Q: What does DFT-r2SCAN give for a (331) slab of KBaSb (space group F-43m, No. 216)?
A: The surface formation energy is 0.36 J/m^2.

Task: estimate the DFT-HSE06 result for AuGaTe2 (space group I-42d, No. 122).
Answer: volume 30.1 Å³/atom

Task: estimate the r²SCAN+U result for Cu2TiO4 (space group I41/a, No. 88) (remark: the magnetic order is undecided).
Answer: maximum atomic magnetic moment μ_max 0.63 μ_B, magnetization 0.35 T and ferromagnetic stabilization energy relative to the lowest competing magnetic order 1 meV per magnetic atom

Task: estimate the r²SCAN+U result for Cr3BO6 (space group Pnma).
Answer: volume 9.2 Å³/atom
Experiment gives it a volume of 9.14 Å³/atom (diffraction).